First-principles data

VCu₂Cl₆ (R3) by rev-vdW-DF2 => volume 21.1 Å3/atom
ordered BeHg₀.₅Zn₀.₅Te₀.₅Se₁.₅ (Cm), (001) in-plane biaxial strain of -1.6% by PET-MAD-S 1.6 (machine-learned potential) => volume 22.5 Å3/atom
Y2CoCuO6 (R-3) by PBEsol (remark: doubtful) => volume 10.4 Å3/atom
ordered Cd₀.₇₅Mg₀.₂₅O (Cmmm) by PBEsol => volume 12.2 Å3/atom
ordered Sn₀.₅Ge₀.₅InP₂ (Fmm2), (001) in-plane biaxial strain of +1.5% by PBEsol => volume 23.5 Å3/atom
NbWSi₃C₅ (P3m1) by r²SCAN => volume 11.6 Å3/atom
FeSi (Pm3̄m), -0.5% [001] uniaxial strain by LDA => volume 10.0 Å3/atom
RhPdNi2Si2 (P4mm) by PET-OMat-S (machine-learned potential) => volume 12.6 Å3/atom
AlIrNbLi (P4̄2m), (100) in-plane biaxial strain of +0.8% by HSE06 => volume 14.7 Å3/atom
NiAl2 (C2/m) by r²SCAN => volume 13.2 Å3/atom
C24H14N2O2S2 (P21/c) by rVV10 => volume 9.9 Å3/atom; vs measured: volume 10.27 Å³/atom (100 K, diffraction)
33R-SiC by MEAM (force field) => volume 10.4 Å3/atom; vs measured: SiC (P3m1): volume 10.34 Å³/atom (diffraction)
AuBiAs (P213) by r²SCAN => volume 24.1 Å3/atom
ordered Hf₃Al₀.₅Ga₀.₅N (Amm2), +0.8% [001] uniaxial strain by BEEF-vdW => volume 16.7 Å3/atom
cubic Mn₇LaO₁₂ by r²SCAN => volume 10.4 Å3/atom
AlNb₃N₂ (P6₃/mmc) by r2SCAN+SOC => volume 13.1 Å3/atom
ordered Hg₀.₅Zn₀.₅O (I4₁/amd) by SevenNet-l3i5 (machine-learned potential) => volume 12.7 Å3/atom
Ga2BAs2Sb (P3m1) by r²SCAN => volume 21.4 Å3/atom
ScRbTe₂ (R3̄m) by HSE06 => volume 34.2 Å3/atom
Pu (I4/mmm) by PBEsol (remark: doubtful) => volume 19.6 Å3/atom; vs measured: Pu (P21/m): volume 20.03 Å³/atom (diffraction)
CuFeNiCo (Pmm2), (001) in-plane biaxial strain of +1.5% by CHGNet 0.3.0 (machine-learned potential) => volume 11.4 Å3/atom
AlGaNi₂CoFeHf₂ (Pmm2) by SevenNet-0 (machine-learned potential) => volume 13.8 Å3/atom
Ga4Al4Se7S (P3m1), at 4.5 GPa by HSE06+D3 => volume 21.9 Å3/atom
Al₃Co₄Si (P4/mmm), under 5 GPa pressure by LDA (remark: doubtful) => volume 10.5 Å3/atom